We ran r²SCAN on an O vacancy in amorphous In-Ga-Zn oxide (In:Ga:Zn = 1:1:2) (mean over O sites bonded to 1 Ga + 2 Zn) (remark: a learned potential made the glass; not checked against measurements) and found that its site energy relative to the O-site mean in charge state +2 is 0.05 eV.
When CaCdSn in P6̄2m (r2SCAN lattice parameters and atomic positions) is calculated with HSE06 + Boltzmann transport with a constant relaxation time (remark: the same calculation in r2SCAN missed its lab check on Hall coefficients for a constant mean free path; its Fermi surface is small, so slight doping could change this greatly; the mean Hall coefficient's sign depends on the scattering that is assumed), the ordinary low-field Hall coefficient RH for B ∥ a at 295 K (negative for electrons) is 118 ×10⁻¹⁰ m³/C, the ordinary part of the weak-field Hall coefficient at 295 K for H//c (RH < 0 if electron-like) is 11.0 ×10⁻¹⁰ m³/C and the ordinary Hall coefficient R0 in the weak-field limit at 295 K, averaged over directions (negative for electron-like carriers) is 82.6 ×10⁻¹⁰ m³/C.
When a C atom (bonded to 3 H and N; one of 8 alike) of intact adsorbed Sn(NMe2)4 on bare Si(100), with buckled dimers (p(2×2)) (coverage 0.85 per nm²) is calculated with HSE06 ΔSCF on r²SCAN+rVV10 geometries (remark: not checked against measurements; at best metastable, as a reacted form is lower), the ΔEB(C 1s) vs. gas-phase Sn[N(CH3)2]4 (C bonded to 3 H and N) is -0.71 eV.
When Th solute at the Σ5(310)[001] STGB in fcc Ir (areal solute density 1/0.94 nm⁻²) is calculated with GGA-PBEsol (remark: only its sign in r2SCAN was checked against measurements), the Rice-Wang ΔW_sep per solute, no solute migration to a better surface site after cleavage (< 0 embrittling) is -1.09 eV.
When BuPO3H2 adsorbed on Si0.5Ge0.5(100)-(2×1), with one H on each dimer atom (coverage 0.41 per nm², reacted: split into C4H10PO3 (on Si) and H (on Ge), 1 O-H bond opened) is calculated with rev-vdW-DF2//r²SCAN+rVV10 (remark: not checked against measurements; one random arrangement of the alloy; other products may be lower), the reactive adsorption energy from the gas (negative if exothermic) is -1.04 eV.
When a gain peak (mostly the antisymmetric deformation of CH3 bonded to O) in the infrared difference spectrum (after less before, reacting groups only, field normal to the surface, 20 cm-1 line width) of the step O-H* + Hf(MeCp)2Me(OMe) → O-Hf(MeCp)2(OMe)* + CH4 on low-cristobalite SiO₂(101) (single-silanol coverage: 4.9 nm⁻²) (1.6 nm² per periodic cell) is calculated with r²SCAN+rVV10 (remark: not checked against measurements; the product may have lower forms), the height-matched single-line IR intensity gained per simulation cell is 7.1 km/mol.
We ran rev-vdW-DF2 on N2 adsorbed on Si-terminated ZrSi2(021) (axes c < a < b) (remark: this method missed its lab check) and found that its adsorption energy (negative values indicate binding) is -0.37 eV and its formation energy relative to NH₃(g) and H₂(g) is 1.32 eV.
When the reaction Ni(iPr-amd)* → Ni(CH3CH(CH3)NC(CH2)NCH(CH3)CH3)* + H* on Ni/Si-terminated NiSi(111) (iPr-amd: N,N'-diisopropylacetamidinate) is calculated with rev-vdW-DF2 (remark: this method missed its lab check), the intrinsic activation energy of the surface step, from the adsorbed reactant is 1.56 eV.
When Sr₄Bi₃ in I4̄3d (r2SCAN lattice parameters and atomic positions) is calculated with LAK + Boltzmann transport with a constant mean free path (remark: the same calculation in r2SCAN missed its lab check; without dispersion, so weakly bound layers or chains may lie too far apart), the apparent Hall density at T = 295 K based on the magnitude of the average RH is 0.385 ×10²² cm⁻³ and the Hall mobility per nanometre of carrier mean free path (T = 295 K) is 3.98 cm²/Vs.
We ran ωB97M-V//ωB97X-D3(BJ) on the gas-phase dissociation SiCl4(PMe3) → SiCl4 + PMe3 (remark: not checked against measurements) and found that its 0 K bond dissociation energy is 0.14 eV.
When a Zn atom (with a share of the trapped electrons; neighbours O at 2.00, 2.01 and 2.04 Å; nearest metal Zn at 2.59 Å; 1.8 Å from the defect) at an O vacancy (charge 0; the missing O was bonded to 1 In and 3 Zn; nearest metals Zn at 1.4 Å, Zn at 1.8 Å, Zn at 1.9 Å, In at 2.3 Å and Zn at 3.0 Å) in amorphous indium-zinc oxide (1:1 In:Zn) is calculated with HSE06 on r²SCAN geometries (remark: such values missed their lab check; a learned potential made the glass), the C_Q (e²qQ/h) of ⁶⁷Zn is 19.4 MHz and the EFG tensor asymmetry is 0.56.
We ran r²SCAN on Nb₂N in P3̄1m and found that its a-axis lattice constant is 5.302 angstrom and its c-axis lattice parameter is 4.974 angstrom. When it is measured, a = 5.267, c = 4.987 Å.
We ran ωB97M-V//r²SCAN+rVV10 on the reaction HfI4 → HfI3* + I* on amorphous Si₃N₄, surface groups: 4.3 NH₂/nm² + 4.3 NH/nm² (in-plane cell area 1.16 nm²) (remark: r2SCAN+rVV10 missed its lab check on barriers; its edge-sharing tetrahedra may be unusually reactive; one patch of a glass that a learned potential made; the saddle may be that of another motion; the slab has a lower form) and found that its transition-state level, with the zero of energy at the separated reactants is -0.69 eV.
We ran scalar-relativistic Hartree-Fock on the yttrium–antimony neutral-atom pair in isolation (lowest electronic state found, relative to the separated-atom limit) (remark: not checked against measurements) and found that its E_int at R = 0.7 Å is 1005.6 eV, its E_int at R = 0.8 Å is 605.1 eV, its E_int at R = 0.9 Å is 378.7 eV, its E_int at R = 1 Å is 248.1 eV, its E_int at R = 1.1 Å is 168.2 eV and its E_int at R = 1.2 Å is 116.3 eV.
We ran DD-RSH-CAM on S substituting for O (S_O) in rock-salt MgO (remark: a further charge may be stable) and found that its maximum stable charge state, q_max is 4 e and its lower limit of the stable charge states is 0.00 e.
When the reaction O-H* + O-Zr(NEtMe)3* → (O)2Zr(NEtMe)2* + HNEtMe (later ligand exchange; following O-H* + Zr(NEtMe)4 → O-Zr(NEtMe)3* + HNEtMe; the grafted Zr is bonded to one O and one OH of the surface) on amorphous InGaZnO₄ surface bearing 6.9 OH groups per nm² (in-plane supercell area 1.16 nm²) is calculated with r²SCAN+rVV10 (remark: may be largely strain; one patch of a glass that a learned potential made; other bonds change too), the ZPE contribution to the reaction energy, taken to the separated products is 0.02 eV.
When the reaction MoOCl4* + H2 → MoHOCl3* + HCl on amorphous Ta2O5 with 4.7 OH per nm², carrying the product of MoCl5 → MoCl4* + Cl* (with one of the surface's O pulled off it and onto the Mo in the product's settled form) (1.27 nm² cell) is calculated with rev-vdW-DF2//r²SCAN+rVV10 (remark: not checked against measurements; one patch of a glass that a learned potential made; the precursor's own reaction is doubtful; the reference surface relaxed to a lower form; the slab has a lower form), the activation barrier relative to the adsorbed state is 1.20 eV, the transition-state level, with the zero of energy at the separated reactants is 1.12 eV, the adsorbed-product state energy with respect to the isolated reactants is 0.81 eV, the ΔE_rxn (separated reactants → separated products) is 1.23 eV and the E_des of the gaseous product is 0.42 eV.
We ran rev-vdW-DF2 on cyclo[CH2CH2CH2CH2CH] adsorbed on Si-terminated TiSi(210) (axes b < c < a) (remark: this method missed its lab check) and found that its formation energy relative to CH₄(g) and H₂(g) is 3.55 eV.
When the gas-phase protolysis WH2Cp2 + HI → WH2CpI + CpH is calculated with ωB97M-V//ωB97X-D3(BJ) (remark: this method missed its lab check on transition metals' reaction enthalpies), the ΔH_rxn at 298 K is 133.6 kJ/mol, the ΔrG(100 °C, 1 bar) is 113.4 kJ/mol, the ΔrG(200 °C, 1 bar) is 108.3 kJ/mol, the ΔrG(300 °C, 1 bar) is 103.4 kJ/mol and the ΔrG(400 °C, 1 bar) is 98.7 kJ/mol.
When the reaction Mg(C5H5)2(g) + NH2* → NH(MgC5H5)* + C5H6(g) (exchange with a surface group; the two bonds swap partners) at a surface Al atom on otherwise H-covered AlN(0001) (H on three top atoms in four, a neighbouring Al bears H, 1.00 nm² cell) is calculated with r²SCAN+rVV10 (remark: not checked against measurements; the surface rearranged as it relaxed), the Ea (relative to an intermediate) is 1.81 eV, the ΔE‡ measured from the infinitely separated reactants is 0.30 eV and the reverse barrier from an intermediate is 1.49 eV.
When an O atom (bonded to 3 In and 1 Zn; 3.98 Å from the defect) at an O vacancy (charge +2; the missing O was bonded to 3 In and 1 Ga; nearest metals Ga at 1.6 Å, In at 2.1 Å, In at 2.5 Å, In at 2.8 Å and In at 3.3 Å) in amorphous phase of In-Ga-Zn-O with 4:1:1 cation stoichiometry is calculated with r²SCAN (remark: not checked against measurements; a learned potential made the glass; without the cell's charged background, about 0.2 eV higher per unit of positive charge; with the core hole its sign may differ), the ΔEB(O 1s, initial state) with respect to the pristine-film O average is 0.50 eV and the initial-state contribution to the O 1s binding energy shift, referenced to the same atom with no defect present is -0.17 eV.
When the gas-phase dissociative ionization e⁻ + Hf(NMe2)2(OH)2 → Hf(NMe2)2(OH) + OH⁺ + 2 e⁻ is calculated with B2GP-PLYP-D3(BJ)//ωB97X-D3(BJ) (remark: not checked against measurements), the thermochemical reaction threshold ΔE(0 K) is 18.67 eV.
When Cu substituting for C (Cu_C) in 4H-SiC (substitutional site 2a, coordination number 4 with Si ligands, mean bond length at the site 1.89 Å) is calculated with DD-RSH-CAM, the d_min(Cu–Si), q = +3 is 2.28 angstrom, the Cu displacement from the ideal lattice site, charge state +3 is 0.55 angstrom, the d_min(Cu–Si), q = +2 is 2.17 angstrom, the Cu displacement from the ideal lattice site, charge state +2 is 0.30 angstrom, the d_min(Cu–Si), q = +1 is 2.16 angstrom and the Cu displacement from the ideal lattice site, charge state +1 is 0.22 angstrom.
We ran rev-vdW-DF2 on r²SCAN+rVV10 geometries on one indium atom on a suspended hexagonal BN single layer with a four-atom nanopore centred on a missing N site, its three neighbours also missing (remark: the same calculation in r2SCAN+rVV10 missed its lab check) and found that its binding energy at the most stable site, relative to the free atom (positive = bound) is 4.87 eV and its energy at the most stable site relative to an adatom on the pristine sheet is -4.58 eV.